crystal  symmetry  system  method  remark  result  experiment
zinc-blende silicon carbide  -  biaxially strained by +1% in the (111) plane  GFN1-xTB (tight binding)  -  volume 11.5 Å³ per atom  unstrained SiC (F-43m): volume 10.35 Å³/atom (diffraction)
2H-SnS2  P-3m1  -  MACE-MPA-0+D3(BJ) (machine-learned potential)  -  volume 22.2 Å³ per atom  -
tetragonal magnesium fluoride  -  biaxially strained by -2.4% in the (001) plane  DFT (PBEsol)  -  energy relative to the unstrained cell 7.489 meV/atom; mean in-plane stress, positive in tension -4.691 GPa  -
TiVMnCu  P4mm  -  DFT (PBEsol)  -  formation energy -0.12 eV per atom  -
CaCoO2  P4/mmm  -1.6% uniaxial strain along [100]  BLYP+U  doubtful: it includes the strain energy of another functional's geometry  energy relative to the unstrained cell 7.594 meV/atom  -
MoZrCN  P4/mmm  -  DFT (PBEsol)  -  elastic Debye temperature 697.0 K  -
bismuth oxychloride (BiOCl)  -  two-dimensional structure  r2SCAN meta-GGA  -  ionization potential 7.60 eV  -
strontium lanthanum gallate (SrLaGaO₄)  I4mm  +1.5% biaxial strain in (110), no Poisson relaxation  DFT (PBEsol)  -  energy relative to the unstrained cell 5.819 meV/atom; mean in-plane stress, positive in tension 5.064 GPa  -
B1 cadmium sulfide  -  under 3 GPa pressure  PBE0  -  calculated smallest direct gap 3.404 eV  CdS (wurtzite, P63mc) at ambient pressure: band gap 2.45 eV
TiNbCo₄Al₂  P-4m2  -  PET-OMat-S (machine-learned potential)  -  lowest optical phonon at the zone centre (negative if imaginary) 78.05 cm⁻¹  -
HfMoSeTe₃  P3m1  at the lattice parameters of TiMoSeTe₃  rSCAN  -  calculated band gap 0.00 eV  -
WNbIr₂O₈  Pmmm  -  DFT (PBE)  -  density of states within about 0.4 eV of the Fermi level 0.322 states/eV per atom  -